Calculated properties

Compound  Symmetry  System  Method  Remark  Result  expt.
Ti4RuAu  #123  uniaxial [001] strain of +3.6%, laterally clamped  DFT-PBEsol  -  reflectance (589 nm) 60.80 %; refractive index n (λ = 589 nm) 3.620; extinction coefficient k at 589 nm 3.949; refractive index n (λ = 193 nm) 1.107; extinction coefficient k at 193 nm 2.353  -
W4SO7  R3  -  SG4  -  density of states within about 0.4 eV of the Fermi energy 0.484 states/eV per atom  -
V2Mn3Al  #65  -  DFT-PBEsol  doubtful  density of states within about 0.2 eV of the Fermi energy 0.610 states/eV per atom; spin polarization ratio near the Fermi energy -73.13 %; max. atomic spin moment ms 1.013 Bohr magnetons  -
IrAlO4  #113  -  DFT-PBEsol  -  cell volume per atom 9.8 Å³/atom  -
C6H6BrN  #11  -  HSE06+D3(BJ)  -  calculated band gap 4.85 eV  -
MnPb4S2Te3  I4mm  -  PET-OMat-S (machine-learned potential)  without LO-TO splitting  highest phonon wavenumber at q = 0 (without LO–TO splitting) 199 1/cm  -
PtZn  #59  -  DFT-HSE06  -  calculated band gap 0.00 eV  -
Mg6SSeTe4  #156  -  DFT-HSE06  -  average electron effective mass 0.25 mₑ  -
C16H10HgN4O2  #2  -  rVV10  -  formation energy from the elements -0.13 eV/atom  -
YbH4N2  #141  -  DFT-r2SCAN  -  average electron effective mass 0.42 mₑ  -
Zr2TiPtSe8  #10  under 4 GPa pressure  r2SCAN+D3(BJ)  -  cell volume per atom 21.6 Å³/atom  -
AgPd2Zn  #225  initially I4/mmm  rMS-RPBEl  -  density of states within about 0.2 eV of the Fermi energy 0.189 states/eV per atom; average Fermi velocity 9.535 10⁵ m/s; structural energy difference relative to the Fm-3m form -0.04 meV atom⁻¹  -
Ca2Cu2ZnO2S2  I4/mmm  +3% biaxial strain in the (100) plane, other dimensions held  DFT-r2SCAN  -  hole effective mass mh* harmonically averaged over directions 0.721 mₑ; strain energy 15.19 meV atom⁻¹; half-trace of the in-plane stress tensor (compression negative) 5.368 GPa  -
Cu3FePdNi3  #99  -  DFT-HSE06  doubtful: the cell isn't fully relaxed  calculated band gap 0.00 eV  -
NaCrTe2  #166  -  PBEsol+DMFT  -  largest persistent d-electron local moment in the paramagnet 3.433 Bohr magnetons; maximum equal-time d-shell moment 3.625 Bohr magnetons  -
Ti5Te4  #87  ε_[110] = -2%, uniaxial  PET-MAD-S 1.6 (machine-learned potential)  -  cell volume per atom 21.6 Å³/atom  unstrained Ti5Te4 (I4/m): volume = 21.65 Å³/atom (diffraction)
ThZrTiO6  #8  ε_[100] = +0.8%, uniaxial  DFT-PBEsol  -  cell volume per atom 13.6 Å³/atom  -
Li2HfF6  #162  under 9 GPa pressure  DFT-PBEsol  -  lowest Γ-point phonon frequency excluding acoustic modes (imaginary reported as negative) 134.5 1/cm; direction-averaged optical dielectric constant 2.428; directionally averaged long-wavelength refractive index 1.558; ne − no 0.002  -
HfO  #189  ε_[11-20] = -3%, uniaxial  r2SCAN+SOC  -  calculated band gap 0.27 eV  -
HfZr2Pt4Bi4  #121  shear strain of +2.25% between the [100] and [001] directions  DFT-PBEsol  -  strain energy 1.723 meV atom⁻¹; shearing stress (τ) 1.019 GPa  -
RbMg3CdP3  Pmm2  on the lattice of CsMg3CdP3  DFT-PBEsol  -  G_VRH 13.00 GPa; Hill Young's modulus EH 33.64 GPa; νH 0.294; aggregate compressional wave velocity VP 3.816 km/s; shear sound speed (polycrystalline) 2.060 km/s  -
PdCo2RhO6  #146  R3 site ordering, fraction of unlike pairs = 50%  SOGGA11  -  magnetic moment 0.10 Bohr magnetons per atom  -
Ag2CuAu9  C2/m  -  MACE-MPA-0 (machine-learned potential)  -  formation energy from the elements -0.03 eV/atom  -
Ag9InSn2  #187  -1.5% (0001) biaxial strain  DFT-PBEsol  -  cell volume per atom 18.2 Å³/atom  -
Ti2CrMo  #123  -  rev-vdW-DF2+SOC  -  density of states within about 0.2 eV of the Fermi energy 1.389 states/eV per atom; max. atomic spin moment ms 1.918 Bohr magnetons; max. abs. orbital moment on a single atom 0.015 Bohr magnetons  -
C38-type MnAlGe  -  -  PBEsol+DMFT  -  largest persistent d-electron local moment in the paramagnet 1.803 Bohr magnetons; maximum equal-time d-shell moment 2.487 Bohr magnetons  -
In5GaSb3As3  #8  -  DFT-PBEsol  -  formation energy from the elements -0.11 eV/atom  -
ScGa2AlN4  #6  -  GLLB-SC  doubtful  hole effective mass mh* harmonically averaged over directions 0.694 mₑ  -
Pt5Ni3  Cmmm  no spin  MS-B86bl  doubtful: it includes the strain energy of another functional's geometry  total energy relative to the FM-initialised calculation 89.41 meV per Ni atom  -
Mg4SSe2Te  #25  under 2 GPa pressure  DFT-r2SCAN  -  calculated lowest direct band-gap energy E_dir 2.647 eV  -
TlMgBiI6  #149  -  DFT-PBEsol  -  G_VRH 5.56 GPa; Hill Young's modulus EH 14.85 GPa; C11 28.09 GPa; C12 15.57 GPa; C13 11.07 GPa  -
Ta2MoOs  #225  +1.5% (111) biaxial strain  DFT-PBEsol  -  density of states within about 0.2 eV of the Fermi energy 0.277 states/eV per atom; average Fermi velocity 4.724 10⁵ m/s; strain energy 9.871 meV atom⁻¹; half-trace of the in-plane stress tensor (compression negative) 6.706 GPa  -